First-principles data

Crystal	Symmetry	System	Theory	Result	measured
K3NaNi2O4	C2/m	-	r²SCAN+U	net magnetization 0.00 μB per atom	-
Pb3As2	R-3m	-	rev-vdW-DF2	atomic volume 28.1 A^3/atom	-
Ra2ZrSi2O8	P4bm	-	r2SCAN meta-GGA	net magnetization 0.00 μB per atom	-
Ca3Ti2O7	Pnma	-	r2SCAN meta-GGA	εs 81.6	Ca3Ti2O7 (Cmc21): static permittivity 46 (ceramic, at 2.69 GHz)
HfTiO4	P21	-	r2SCAN meta-GGA	B0 191 GPa	HfTiO4 (columbite-type (alpha-PbO2), disordered cations, Pbcn): bulk modulus 147 GPa (ceramic, 300 K, high-pressure x-ray diffraction)
Ga3Al	P42/mnm	-	r2SCAN meta-GGA	net magnetization 0.00 μB per atom	-
CaScAsF2	P3m1	-	HSEsol	net magnetization 0.00 μB per atom	-
NaZnMoO4(OH)	Pnma	-	r²SCAN+rVV10	formation enthalpy -1.92 eV per atom	-
Ti4GaN2	Cmcm	-	r2SCAN meta-GGA	formation enthalpy -1.38 eV per atom	-
BaCa4Se5	R-3m	-	r²SCAN+rVV10	net magnetization 0.00 μB per atom	-
LaY3Rh3PtSbTe3	R3m	-	HSE06 hybrid DFT	calculated band gap 0.82 eV	-
Y3ScO6	Ia-3	temperature: 300	Boltzmann equation in the hybrid HSE06	direction-averaged lattice thermal conductivity κ_lat at 300 K from the HSE06 phonon BTE 8.26 W/(m K); phonon thermal conductivity κph at 300 K in the direction of poorest heat conduction, calculated with HSE06 8.30 W/(m K); anisotropy factor κ_lat(max)/κ_lat(min) at T = 300 K from the BTE with the HSE06 hybrid functional 1.00; average phonon broadening relative to mode frequency at 300 K from the BTE with the HSE06 hybrid functional 1.80 %; coherence fraction κC/κL at 300 K (HSE06, BTE) 10.00 %	-
tetrafluorophosphorane	Pbcm	-	r²SCAN+rVV10	net magnetization 0.00 μB per atom	-
tin(IV) sulfide	R-3m	-	HSE06+D3	calculated band gap 2.16 eV	SnS2 (P-3m1): band gap 2.1 eV (n-type)
Co3Ni12Ga(110)	Im-3m	-	r2SCAN meta-GGA	surface energy γ 2.39 J m⁻²	-
Tm26S33	Cm	wavelength: 633, thickness: 10	r2SCAN meta-GGA	a* 30; b* -9; chroma C* 32; flat-surface solar absorptance 56 %; visible light transmittance of a film 10 nm thick 90 %; width of the photon-energy range with indefinite permittivity 0.14 eV	-